DFT results

a learned potential, on slabs that it relaxed and DFT didn't predicts that monoclinic V12O19 (space group P2) has an average surface energy of the equilibrium crystal shape from slabs relaxed with a machine-learned potential rather than DFT of 0.86 J/m², a percentage area of the dominant form in the equilibrium habit, from slabs optimised with a machine-learned interatomic potential and not DFT of 58 %, a flatness of the Wulff construction from slabs optimized with a machine-learned interatomic potential and not with DFT of 2.73, an equilibrium morphology elongation (slabs optimised with an ML potential, not with DFT) of 1.01 and an equilibrium morphology sphericity (slabs optimised by ML potential, not by DFT) of 0.76.

r2SCAN+D4 gives BiSbO2S (space group P21/m) a heat of formation of -1.08 eV/atom.

HSEsol gives Zn29PtTe24S6 (space group C2) (no spin) a density ρ of 5.72 g cm⁻³.

OFR2 gives cubic MnRuAl2 (space group Fm-3m) a magnetic moment per atom of 0.00 Bohr magnetons per atom.

an estimate of Ce³⁺'s light (r2SCAN+U ΔSCF and a learned potential's force constants) gives monoclinic LiSrCaMg2ScN4 (space group P21/m) an estimated Stokes shift for trivalent cerium of 0.23 eV and an estimated FWHM of each of the two Ce³⁺ emission bands at 300 K of 198 meV.

r2SCAN gives hexagonal Lu2ZnSe4 (space group P63mc) a bulk elastic modulus of 62 GPa.

PBEsol gives orthorhombic Sc7Pd39BeSn8Si (space group Imm2) a magnetic moment per atom of 0.00 Bohr magnetons per atom.

derived from r2SCAN, and from the RPA on the lowest face (on RPBE's orbitals, with r2SCAN's relaxation) predicts that orthorhombic VW (space group Imma) has a shear modulus × atomic spacing / surface energy (RPA) of 5.4.

r2SCAN predicts that rhombohedral YMn2NbO6 (space group R3) has a volume per atom of 12.3 Å³ per atom.

r2SCAN+rVV10 gives TeO2 (space group P2/c) a heat of formation of -1.06 eV/atom. Experiment gives TeO2 (P41212) a formation enthalpy of -322.7 kJ/mol.

r2SCAN predicts that rhombohedral PbMg2ZrO6 (space group R-3) has a heat of formation of -2.57 eV/atom.

r2SCAN gives cubic BeO (space group Pm-3n) a density ρ of 2.48 g cm⁻³, an E_compound − E_competing phases of 112 meV per atom and a cohesive energy Ec of 6.16 eV/atom. Measurements on BeO (P63mc) find a cohesive energy of 6.07 eV per atom (atomization enthalpy at 298 K, from measured heats, thermochemical cycle). Measurements on BeO (α, P63mc) find a density of 3.01 g/cm³.

r2SCAN gives tetragonal FeNi3 (space group I4/mmm) a theoretical VBM–CBM gap of 0.00 eV.

r2SCAN+rVV10 gives tetragonal Ti2HSe (space group P4/nmm) a heat of formation of -0.85 eV/atom.

r2SCAN predicts that monoclinic Ba2B2O5 (space group P21/c) has a bulk elastic modulus of 62 GPa.

r2SCAN predicts that the (0001) facet of rhombohedral W2Pt2C (space group R-3m) has a WF of 4.94 eV.

r2SCAN predicts that orthorhombic Ca2Pd5Ga4 (space group Fmmm) has a G of 35 GPa and a Young modulus of 95 GPa.

HSE06 gives orthorhombic Rb2BeSe2 (space group Ibam) a theoretical VBM–CBM gap of 3.48 eV.

r2SCAN gives the (1 0 0) facet of orthorhombic NaCa2Ir2O7 (space group Cmc21) (remark: on (100), with the saddle 0.87 eV below the gas) an activation barrier Ea for dissociative adsorption of H2O(g) calculated with the r2SCAN functional of 0.00 eV.

r2SCAN predicts that monoclinic SrLaZnSbO6 (space group P21) has a magnetic moment per atom of 0.00 Bohr magnetons per atom.

r2SCAN predicts that hexagonal MgZnMo3O8 (space group P63mc) has a volume per atom of 10.9 Å³ per atom.

r2SCAN gives rhombohedral CoAl3O6 (space group R-3) a heat of formation of -2.79 eV/atom.

r2SCAN gives hexagonal CaHg2O2 (space group P63/mmc) a heat of formation of -1.50 eV/atom.

HSE06 gives orthorhombic CrAsO4 (space group Imma) a heat of formation of -1.72 eV/atom. In experiments on CrAsO4 (phase not stated), the formation enthalpy is -1062.1 kJ/mol, or -1.8347 eV/atom (298.15 K).